{"formula": "W₁₇Mo₃S₃₈", "sg": "#44", "xc": "r²SCAN+rVV10", "volume [Å³ per atom]": 18.7}
{"formula": "monoclinic lanthanum orthotantalate", "xc": "r²SCAN", "E_f [eV atom⁻¹]": -3.42}
{"formula": "Sc₂Pd₆B", "sg": "#166", "xc": "r²SCAN", "modulus of rigidity [GPa]": 32, "E-modulus [GPa]": 89}
{"formula": "Cs2Te", "sg": "Pnma", "case": "Sb on Te's site", "xc": "r²SCAN+rVV10, against HSE06's band edges", "ionization energy of the deepest defect level, measured from the nearer band edge [eV]": 1.16, "donor ionisation energy (EC − ED) [eV]": 2.10, "dopant acceptor level above the VBM [eV]": 1.48}
{"formula": "HfFeAl", "sg": "#189", "xc": "r²SCAN", "magnetic moment [μB per atom]": 0.10}
{"formula": "Hf2N2Po", "sg": "P42/nmc", "case": "elements: metals", "xc": "r²SCAN", "formation energy E_f of the most favorable swap defect between two different elements [eV]": 10.38}
{"formula": "Zr₆ON₆", "sg": "#156", "xc": "r²SCAN", "modulus of rigidity [GPa]": 124, "E-modulus [GPa]": 315}
{"formula": "tungsten diarsenide (WAs₂)", "sg": "#12", "xc": "r²SCAN", "B0 [GPa]": 160}
{"formula": "Rb5Ti24Cl29", "sg": "C2/m", "xc": "r²SCAN+rVV10", "magnetic moment [μB per atom]": 0.00}
{"formula": "Na₂TaNbTe₄", "sg": "#187", "xc": "r²SCAN+rVV10", "E_f [eV atom⁻¹]": -0.70}
{"formula": "PbV₂O₇", "sg": "#163", "xc": "r²SCAN", "E_f [eV atom⁻¹]": -2.03}
{"formula": "LiSn₂O₃(OH)₃", "sg": "#31", "xc": "HSE06", "calculated energy gap [eV]": 4.52}
{"formula": "Cd2GeTe4", "sg": "I-4", "case": "(101) surface", "xc": "r²SCAN", "remark": "may be polar", "surface energy σ [J m⁻²]": 0.41}
{"formula": "LaHfTaO6", "sg": "P212121", "xc": "evGW0 from r²SCAN", "Eg^dir (evGW₀) [eV]": 6.68}
{"formula": "Mg₆Zn₇SnTe₇Se₇", "sg": "#146", "case": "(213̄1) facet", "xc": "r²SCAN", "surface energy σ [J m⁻²]": 0.44}
{"formula": "MgBe₂F₆", "sg": "#139", "case": "pH: 7", "xc": "a Pourbaix diagram (r²SCAN, with tabulated energies of ions and oxides)", "energy above the Pourbaix hull at pH = 7 and E = 1.23 V [eV atom⁻¹]": 0.31, "dissolved plus gaseous atom fraction on an O- and H-free basis (pH = 7, E = 1.23 V) [%]": 78, "volume ratio of oxygen-containing solid products to the parent phase at pH 7 and 1.23 V": 0.1}
{"formula": "BiO(AsO₄)", "sg": "#15", "xc": "r²SCAN+rVV10", "ρ [g/cm^3]": 5.93, "formation energy with respect to competing phases [meV per atom]": 231, "E_coh [eV atom⁻¹]": 3.86}
{"formula": "Sr₃AlN₃", "sg": "#12", "case": "(021) facet", "xc": "r²SCAN+rVV10", "remark": "perhaps lowered by a distortion", "surface energy σ [J m⁻²]": 1.15}
{"formula": "Na₄Ag₂Se", "sg": "#122", "xc": "r²SCAN+rVV10", "E_f [eV atom⁻¹]": -0.31}
{"formula": "Sc₃SbTe₃", "sg": "#214", "case": "temperature: 1200", "xc": "PET-MAD, by classical dynamics at 300 K", "linear CTE at 300 K (MD, universal potential) [ppm/°C]": 14.0}
{"formula": "NaLi₅Cu₄Be₅Sn₄SiS₂₀", "sg": "#82", "case": "point defect Ni_Cu", "xc": "the study of a defect (r²SCAN, against HSE06's band edges)", "E_form (mid-gap Fermi level, growth conditions favoring the defect) [eV]": 0.83}
{"formula": "Zn6(IO6)2(O2)", "sg": "P-1", "xc": "r²SCAN", "volume [Å³ per atom]": 13.4}
{"formula": "Ti6N7", "sg": "R-3m", "case": "no spin", "xc": "r²SCAN", "volume [Å³ per atom]": 9.5}
{"formula": "KLaTa2O7", "sg": "P4122", "xc": "PBEsol", "B0 [GPa]": 159}